Formula; Symmetry; Case; Theory; Volume per atom [Å3/atom]; lab value
InAl2P3; P3m1; -; GFN1-xTB (tight binding); 23; -
Cd3HgS2Se2; Pmm2; -; r²SCAN+D4; 27; -
Y4Zr4PbSb3; I4mm; -; PET-MAD-S 1.6 (machine-learned potential); 26; -
SrYZn2Si2; P-3m1; -; MACE-MPA-0 (machine-learned potential); 22; -
Ge; -; -; PET-OMat-S (machine-learned potential); 24; volume = 22.63 Å³/atom (298 K, diffraction)
YAlSi2; P-3m1; -; PBEsol; 19; -
V4Pd; Fmmm; -; vdW-DF3-opt2; 13; -
CuNiCo4; F-43m; -; PBEsol; 11; -
Nb3Ni; Pm-3n; -; PET-OMat-S (machine-learned potential); 17; -
Ta3W2Cu; P4/mmm; -; r²SCAN+rVV10; 16; -
Ba2IrAgN; P4/mmm; -; LDA; 24; -
TaMo4; R-3m; -; HISS; 16; -
NiZrO3; R-3; +0.5% isotropic strain within the (10-10) plane; r2SCAN; 11; -
Ta3B2S; P63/mmc; -; LDA; 13; -
Na2Li2Cd2Se3S; C2; -; PBEsol; 23; -
Sn2W2S3Se5; Pm; -; optPBE-vdW; 24; -
β1-Cu3Al; -; +1% [001] uniaxial strain; EAM (force field); 13; -
Ba5Sb4O15; P-3m1; -; PET-MAD-S 1.6+D3(BJ) (machine-learned potential); 14; -
FrK2H3; P-3m1; -; PBEsol; 25; -
Hf2Si3C4Ge; R3m; under an applied pressure of 6 GPa; MS-B86bl; 14; -
Li3As; P6_3/mmc; -; r2SCAN; 16; volume = 16.27 Å³/atom (diffraction)
BeZnTe2; P3m1; -; PET-OMat-S (machine-learned potential); 26; -
SnSTe; I2_12_12_1; -1% [100] uniaxial strain; HSE06; 36; -
ErWO4; Cmmm; -; PBEsol; 13; -
Zn2SeS; P-4m2; 4 + 4 superlattice; PBEsol; 21; -
LaTi2Ir2; I4/mmm; -; r2SCAN; 20; -
BaAgZn2Ga; Imm2; at 2 GPa; r2SCAN; 22; -
Cd3STe2; P63mc; -; PET-OMAD-S (machine-learned potential); 31; -
WCuSe2; P6_3mc; -; HISS; 18; -
ordered Cd0.25Zn0.75S; Amm2; +1.6% isotropic strain within the (001) plane; Stillinger-Weber (force field); 21; -
InAl4PAs4; R3m; -0.75% uniaxial strain along [0001]; r2SCAN; 23; -
BaPdGe3; Fmm2; -; HSE06; 22; -